DFT results

crystal & space group & case & method & result & expt. \\
\hline
Ag2SiTe3 & Imm2, no. 44 & - & r2SCAN+rVV10 & E_form -0.04 eV atom⁻¹ & - \\
Zn5Se4S & I-4, no. 82 & - & DFT (r2SCAN) & net magnetic moment μ 0.00 Bohr magnetons per atom & - \\
CdIn2SnAs4 & I-42m, no. 121 & - & DFT (r2SCAN) & bulk elastic modulus 56 GPa & - \\
ZrTiCo2 & Fm-3m & double counting: fixed, bands: pbesol, kelvin: 600 & PBEsol+DMFT at 600 K with a fixed double counting, paramagnetic & gap in the paramagnetic DMFT spectral function 0.0 eV; mass renormalisation factor within DMFT 1.76; Sommerfeld coefficient γ per formula unit from DMFT 21.5 mJ/(mol K²); long-time local moment from DMFT 0.53 μ_B; maximum DMFT instantaneous local moment √⟨m_z²⟩ 1.62 μ_B & - \\
LiLa2MoO6 & P21/c, no. 14 & - & hybrid DFT (HSE06) & max. atomic moment 0.48 μ_B; μ_0M_s 0.09 T; energy gain of the FM state over the most stable alternative spin configuration 2 meV per magnetic atom & - \\
Gd2Ru2O7 & Fd-3m & double counting: fixed, bands: pbesol, kelvin: 600 & PBEsol+DMFT at 600 K with a fixed double counting & percentage of magnetic-ion-derived states at the poorer edge of the DMFT gap Eg, reported as 0 if Eg is zero or set by a wide band 0.00 % & - \\
α-tin monosulfide (100) surface & Pnma, no. 62 & - & r2SCAN+rVV10 & valence band maximum below the vacuum level 4.60 eV & ionisation energy 4.71 eV (single crystal, (100) face, XPS valence band edge and secondary electron cutoff) \\
AuCu3-type YTl3 & Pm-3m, no. 221 & - & DFT (r2SCAN) & net magnetic moment μ 0.00 Bohr magnetons per atom & - \\
FeIr3 (221) surface & Pm-3m, no. 221 & - & DFT (r2SCAN) & E_surf 2.58 J/m^2 & - \\
FeAl (iron monoaluminide) & P4/mmm, no. 123 & (100) facet & DFT (r2SCAN) & E_surf 2.28 J/m^2 & - \\
AlSiSe3 & P-31m, no. 162 & - & r2SCAN+rVV10 & modulus of rigidity (G) 21 GPa; modulus of elasticity 54 GPa & - \\
LaNiP & P63/mmc & - & PBEsol+DMFT at 600 K with a fixed double counting, paramagnetic & gap in the paramagnetic DMFT spectral function 0.0 eV; mass renormalisation factor within DMFT 1.11; Sommerfeld coefficient γ per formula unit from DMFT 4.5 mJ/(mol K²); maximum DMFT instantaneous local moment √⟨m_z²⟩ 0.99 μ_B; largest long-lived local moment along one axis in paramagnetic DMFT 0.00 μ_B & - \\
Ni2Ge3O8 & P21/c & - & r2SCAN+U & net magnetic moment μ 0.00 Bohr magnetons per atom & - \\
V25O32 & P1, no. 1 & - & r2SCAN+U & modulus of rigidity (G) 88.3 GPa; modulus of elasticity 227 GPa & - \\
AsP & R3m, no. 160 & - & hybrid DFT (HSE06) & computed band gap 1.56 eV & P0.5As0.5 (alloy, Cmce): band gap 0.26 eV (absorption edge from polarised infrared reflection) \\
RbCaBr3 (rubidium calcium bromide) & Pnma, no. 62 & - & DFT (r2SCAN) & bulk elastic modulus 17 GPa & - \\